Computed values

Na₂TiO₃ (sodium titanium oxide) (space group Cmc2₁) | r²SCAN | volume per atom: 14.4 Å^3/atom
Nb₁₂TlInSi₄C₆ (11-20) surface (space group P-6) | r²SCAN | surface formation energy: 1.91 J/m²
AuGaTe₂ (gold gallium telluride) (space group I-42d) | r²SCAN+rVV10 | crystal density: 7.29 g/cm3 | decomposition energy ΔEd (compound minus competing phases): 32 meV atom⁻¹ | cohesive energy: 3.16 eV atom⁻¹
Cs₂MgGeS₄ (space group P4₂/nnm) | HSE06+D3 | computed Eg^dir: 2.77 eV | computed band gap in the presence of spin-orbit coupling: 2.60 eV | crystal density: 3.92 g/cm3 | decomposition energy ΔEd (compound minus competing phases): 92 meV atom⁻¹
FeCo₂Ge₄ (iron cobalt germanide) (space group C2/m) | HSE06 | computed Eg^dir: 1.06 eV
AgMgAlS₃ (silver magnesium aluminum sulfide) (space group Cc), P at the S position | r²SCAN+rVV10 | acceptor emission bandwidth at RT: 0.33 eV | defect Huang-Rhys factor S: 7.4
Na₂CrO₄ (sodium chromium oxide) (space group R-3), (21-31)-oriented surface, spin-unpolarized | r²SCAN+U | surface formation energy: 0.35 J/m²
Mg-Pd-Sn compound MgPdSn (space group F-43m) | r²SCAN | volume per atom: 20.8 Å^3/atom
Zn₃Ga₂GeSe₄S₄ (space group P-4) | r²SCAN+rVV10 | E_form: -0.72 eV atom⁻¹
AlPO4 (space group P-1) | r²SCAN | E_form: -2.85 eV atom⁻¹; vs experimental value: AlPO4 (phase not stated): formation enthalpy -1733.8 kJ/mol, or -2.9949 eV/atom (single crystal, 298 K)
Y₃GaS₆ (yttrium gallium sulfide) (space group Cmc2₁) | r²SCAN | E_form: -2.02 eV atom⁻¹
KBiO2 (space group C2/c) | HSEsol | volume per atom: 18.6 Å^3/atom; vs experimental value: volume 18.92 Å³/atom (diffraction)
Ba₂TiSnO₆ (barium titanium tin oxide) (space group Fm-3m), (211)-oriented surface | r²SCAN | ionisation energy: 6.03 eV
Sc-Ni compound ScNi₃ (space group P-4m2), (210)-oriented surface | r²SCAN | surface formation energy: 2.16 J/m²
o-LuFeO₃, neutral Lu-site vacancy, lutetium chemical potential at its upper limit | r²SCAN | defect formation energy: 10.31 eV
HfGe₄O₁₀ (space group C2/m) | r²SCAN | computed Eg^dir: 4.56 eV
Sc4Hf3O12 (space group R3) | r²SCAN | E_form: -3.82 eV atom⁻¹
Al₂Si₂O₇ (110) surface (space group C2/c) | r²SCAN | surface formation energy: 1.12 J/m²
LiCuP₂N₄ (space group I-4), gap: HSE06, wavelength: 589, thickness: 500 | an independent-particle absorption spectrum (r²SCAN, shifted to HSE06's gap) | computed optical absorption edge minus bandgap: 0.98 eV | n(589 nm): 2.18 | birefringence value (Δn) at λ = 589 nm: 0.004
Co-Ni compound CoNi₂ (space group P-3m1) | OFR2 | E_form: 0.00 eV atom⁻¹
CrZr31O15N33 (space group P1) | r²SCAN (remark: the magnetic order is undecided) | max. atomic moment: 0.95 μ_B
SrGeSF (space group R-3m) | the study of doping limits (r²SCAN, against HSE06's band edges) | p-type doping limit above the VBM: -0.63 eV | n-type doping limit below the conduction band minimum: 0.03 eV
La₁₂Ta₃ReO₂₈ (lanthanum tantalum rhenium oxide) (space group Pm) | r²SCANh (remark: the magnetic order is undecided) | max. atomic moment: 0.87 μ_B | μ_0M_s: 0.04 T
Pb₁₂Ti₁₁TcO₃₅F (space group Fmm2) | HSEsol (remark: the magnetic order is undecided) | max. atomic moment: 1.11 μ_B | μ_0M_s: 0.03 T